Within rVV10, hexagonal NbCrS4 [P-6m2] (biaxially strained by -2.4% in the (0001) plane) (remark: doubtful) is found to have a strain normal to the (0001) plane of 0.962 %.
rhombohedral Hg6SSe5 [R3] was studied in r2SCAN+D3(BJ), where its formation energy equals -0.24 eV per atom.
Within GGA-PBE, monoclinic ZrHfAs2P2 [Pm] (uniaxially strained by -1.2% along [100]) is found to have a volume of 17.8 Å³ per atom.
Within GGA-PBE, orthorhombic GaIn2Se3 [Immm] is found to have a density of states within about 0.2 eV of the Fermi level of 0.367 states/eV per atom.
Within GGA-PBEsol, rhombohedral GaInTe3 [R32] is found to have a density of states within about 0.2 eV of the Fermi level of 0.156 states/eV per atom.
Within PBE+D3, MgAlCH [P4/mmm] (+0.75% uniaxial strain along [110]) is found to have a volume of 9.9 Å³ per atom.
Within GGA-PBE, cubic Sn3As4 [I-43d] (remark: doubtful: the gap is so narrow that the bands may be crossed or inverted) is found to have a theoretical band gap of 0.09 eV.
hexagonal Hf2N2S [P6_3/mmc] was studied in PET-OMAD-S (machine-learned potential), where its volume equals 13.9 Å³ per atom.
hexagonal Pt5Ba [P6/mmm] (biaxially strained by +1% in the (11-20) plane) was studied in GGA-PBEsol, where its volume equals 19.2 Å³ per atom.
monoclinic Al3InN2P2 [Pm] was studied in PET-OMat-S (machine-learned potential), where its shear modulus (Hill average) equals 55.98 GPa, its Young's modulus (Hill average) equals 143.2 GPa, its Poisson's ratio (Hill average) equals 0.279, its Vickers hardness (empirical estimate) equals 8.453 GPa, its longitudinal speed of sound in a polycrystal equals 7.069 km/s and its transverse speed of sound in a polycrystal equals 3.917 km/s.
3R-MoSe2 [R3m] was studied in GW (G₀W₀@PBE), where its theoretical smallest direct gap equals 2.001 eV. As measured, MoSe2 (P63/mmc) has a smallest direct gap of 1.54 eV (spectroscopic ellipsometry).
Within GGA-PBE, Sr2HfTiO6 [Amm2] (+1.5% biaxial strain in the (100) plane) is found to have a longest distance from Sr to its first shell of neighbours of 3.322 Å and a strain normal to the (100) plane of -0.858 %.
tetragonal PbSi2N4 [I-42d] was studied in GFN1-xTB (tight binding), where its bulk modulus equals 135 GPa.
A two-dimensional crystal of SnSe (+1% in-plane biaxial strain) was studied in GGA-PBEsol, where its lowest optical phonon at the zone centre (negative if imaginary) equals 32.07 cm⁻¹.
Within r2SCAN meta-GGA, monoclinic AgCuK4P2 [C2/m] (biaxially strained by +0.5% in the (100) plane) is found to have a theoretical band gap of 1.41 eV.
Within PBE+U, Cs3TbV2O8 [P21/m] is found to have a formation energy of -2.72 eV per atom.
Within GGA-PBEsol, tetragonal Ca6CP2Te [P4/mmm] is found to have a formation energy of -0.36 eV per atom.
rock-salt YSb [Fm-3m] was studied in GGA-PBE, where its volume equals 29.8 Å³ per atom. Measurements on it find a volume of 29.28 Å³/atom (diffraction).
Within PET-OMAD-S (machine-learned potential), rhombohedral GaSbP6 [R3m] (+2% biaxial strain parallel to (0001), zero out-of-plane strain) is found to have an energy relative to the unstrained cell of 7.681 meV/atom and a mean in-plane stress, positive in tension of 3.109 GPa.
A two-dimensional crystal of BiSbSeTe2 (+4% in-plane biaxial strain) was studied in HSEsol, where its theoretical band gap equals 0.71 eV.
orthorhombic WHf3O8 [Amm2] was studied in PET-OMat-S (machine-learned potential), where its volume equals 11.0 Å³ per atom.
orthorhombic Ni4PdPtCo2 [Pmmm] was studied in GGA-PBE (remark: doubtful: it includes the strain energy of another functional's geometry), where its formation energy equals 0.02 eV per atom.
wurtzite InSb (uniaxially strained by +1.5% along [1-100]) was studied in GGA-PBEsol, where its energy relative to the unstrained cell equals 1.242 meV/atom and its uniaxial stress, positive in tension equals 0.816 GPa.
A two-dimensional crystal of CdSnSSe (-1.6% in-plane biaxial strain) was studied in SCAN (remark: doubtful), where its ionization energy equals 3.92 eV.
Within TPSS, Cd2SSe [P4/mmm] (started as P4/mmm) is found to have a volume of 22.0 Å³ per atom.
2H-SiC [P63mc] (started as wurtzite) was studied in WC (remark: doubtful: it includes the strain energy of another functional's geometry), where its energy relative to the P3m1 structure equals 2.79 meV/atom.
Within GGA-PBEsol, monoclinic Y2Tl2S3O [Pm] is found to have a hole mass (harmonic mean over directions) of 0.406 m_e.
Within SevenNet-l3i5 (machine-learned potential), trigonal HfTiCrN3 [P3m1] (uniaxially strained by +1.2% along [0001]) is found to have a volume of 10.1 Å³ per atom.
MgZnO2 [R3m] (at 12 GPa) was studied in HSE06@PBE, where its theoretical smallest direct gap equals 3.633 eV. In the lab, MgZnO2 (alloy, P63mc) shows a band gap of 4.5 eV (film).
Within PET-OMAD-S+D3(BJ) (machine-learned potential), CdZnO2 [P3m1] (-0.75% biaxial strain in the (0001) plane) is found to have a volume of 13.4 Å³ per atom.
Within SevenNet-l3i5 (machine-learned potential), K2NiF4-type RuSr2O4 (biaxially strained by -1.6% in the (001) plane) is found to have a volume of 13.8 Å³ per atom. Experiment gives unstrained RuSr2O4 (I4/mmm) a volume of 13.60 Å³/atom (diffraction).
monoclinic NbInO2S2 [P2_1] (biaxially strained by +1.6% in the (001) plane) was studied in HSE06@PBE, where its theoretical smallest direct gap equals 2.933 eV.